Simulation summary

WC-type tantalum carbide | GGA-PBE | electronic DOS in a window of about ±0.2 eV centered on the Fermi energy: 0.839 states/eV per atom | Fermi velocity averaged over the Fermi surface: 3.635 10⁵ m/s
rhombohedral sodium niobate (#161) | HSEsol | calculated minimum direct energy gap: 4.154 eV; vs observed: NaNbO3 (Pbcm): smallest direct gap = 4.45 eV (295 K, spectroscopic ellipsometry)
hexagonal Sb2Te, ε_biax = +1% in the (0001) plane | PBE+D3(BJ) (remark: doubtful) | electronic DOS in a window of about ±0.2 eV centered on the Fermi energy: 0.080 states/eV per atom
Cr2FeRuN (P4/mmm), at 3 GPa | GGA-PBE | V/N: 10.7 A^3/atom
ScBi2FeO6 (#146), +1.5% [0001] uniaxial strain | GGA-PBE (remark: not the ground state) | largest local magnetic moment (spin contribution): 4.138 μ_B
Ir5CoAl6 (#65), -2% [100] uniaxial strain | GGA-PBE | lattice parameter a: 4.157 Å | b lattice parameter: 12.76 Å | cell length c: 6.025 Å | D_calc: 12.28 g/cm3 | ⟨d_NN⟩: 2.556 Å | shortest Co nearest-neighbour distance: 2.536 Å
OsCu3 (#123) | GGA-PBE | electronic DOS in a window of about ±0.2 eV centered on the Fermi energy: 0.760 states/eV per atom | Fermi velocity averaged over the Fermi surface: 4.757 10⁵ m/s
ordered Cd0.8Zn0.2S0.4Te0.6 (#160) | Stillinger-Weber (force field) | bulk modulus K: 49 GPa
HfZrP2F2, sheet | HSE06@PBE | calculated minimum direct energy gap: 1.650 eV
Sc4InN5 (R-3m) | DFT-LDA | average electron effective mass: 0.35 mₑ
Fe2GeN4 (#227) | GGA-PBEsol | net magnetic moment μ: 0.57 μ_B/atom
K2La2Ti3O10 (#139), under biaxial strain of +1.6% in the (110) plane, other dimensions fixed | GGA-PBE | m_h* (harmonic average over directions): 1.948 mₑ | strain energy E_s: 4.162 meV/atom | average in-plane stress (tensile positive): 3.199 GPa
ordered Mg0.25Hg0.75S (#38) | PET-MAD-S 1.6 (machine-learned potential) | bulk modulus K: 55 GPa
Ta2MoCN2 (#38), +3.6% [001]/[100] shear strain | r²SCAN | ⟨d_NN⟩: 2.052 Å | shortest Ta nearest-neighbour distance: 2.135 Å | longest Ta bond length in the first coordination shell: 2.207 Å
NbMoSe4, ultrathin sheet | GGA-PBE | ⟨d_NN⟩: 2.564 Å | thickness excluding van der Waals radii: 3.376 Å | lattice parameter a: 3.405 Å | b lattice parameter: 5.898 Å | average of the 6 shortest interatomic distances from the Nb site: 2.596 Å
LiOsSn2O6 (#225) | GGA-PBEsol | electronic DOS in a window of about ±0.2 eV centered on the Fermi energy: 0.289 states/eV per atom
ordered AgGa0.5Al0.5O2 (#12) | mBJ | average electron effective mass: 0.38 mₑ
LuGaO3 (#194), under biaxial strain of +1% in the (0001) plane, other dimensions fixed | PBEsol+D3(BJ) | strain energy E_s: 2.907 meV/atom | average in-plane stress (tensile positive): 3.857 GPa
CoCu (#187) | SevenNet-l3i5 (machine-learned potential) | elastic tensor component C44: 53.65 GPa
ordered K0.5Na0.5TaO3 (#123) | SevenNet-l3i5+D3(BJ) (machine-learned potential) | elastic tensor component C44: 73.50 GPa | Poisson's ratio ν_H in the Hill approximation: 0.266 | longitudinal wave velocity of the polycrystalline aggregate: 7.043 km s⁻¹ | polycrystalline shear wave velocity: 3.980 km s⁻¹ | Debye temperature (elastic): 565.2 K
WSSe (P-6m2), at 1.5 GPa | PBE+D3(BJ) (remark: without LO-TO splitting) | ω_max(Γ): 432 1/cm; vs observed: WSSe (P3m1): highest zone-centre phonon = 422 cm⁻¹ (film, 1 layer, 10 K, Raman)
MoGe (P213), +2% biaxial strain in the (001) plane | GGA-PBE | electronic DOS in a window of about ±0.2 eV centered on the Fermi energy: 0.791 states/eV per atom | strain energy E_s: 14.22 meV/atom | average in-plane stress (tensile positive): 6.943 GPa
Cu2CdO4 (I41/amd) | DFT-LDA | calculated E_g: 0.33 eV
ordered LiCl0.5Br0.5 (#166), +1.5% [1-100]/[0001] shear strain | PBE+D3 | calculated E_g: 5.00 eV
InSbSe2Te, sheet | HSE (remark: doubtful) | ionisation energy: 6.01 eV
Ti2NbCN2 (#38) | r²SCAN | V/N: 10.1 A^3/atom
Mo5B2Si (I4/mcm) | r²SCAN | lattice parameter a: 6.027 Å | cell length c: 11.11 Å | D_calc: 8.715 g/cm3 | ⟨d_NN⟩: 2.293 Å | shortest Si nearest-neighbour distance: 2.566 Å | longest Si bond length in the first coordination shell: 2.777 Å; vs observed: a = 6.001, c = 11.022 Å (powder X-ray diffraction), density = 8.8 g/cm³ (T2, tetragonal D8)
ordered Cd0.8Hg0.2Se (#156), under biaxial strain of +2.4% in the (0001) plane, other dimensions fixed | Stillinger-Weber (force field) | strain energy E_s: 12.32 meV/atom | average in-plane stress (tensile positive): 2.837 GPa
RuCo2TiSi4 (#166), with the lattice vectors of RuCo2NiSi4 | GGA-PBE | ⟨d_NN⟩: 2.377 Å | average of the 8 shortest interatomic distances from the Ti site: 2.483 Å
lithium arsenide (#194) | GGA-PBEsol | Voigt–Reuss–Hill shear modulus: 30.82 GPa | Hill Young's modulus E_H: 72.08 GPa | elastic tensor component C11: 90.47 GPa | elastic tensor component C12: 19.94 GPa | elastic tensor component C13: 3.24 GPa
SrBiO2F, ultrathin sheet | DFT-LDA | ionisation energy: 5.03 eV
InLiO (#111) | r²SCAN | electronic DOS in a window of about ±0.4 eV centered on the Fermi energy: 0.246 states/eV per atom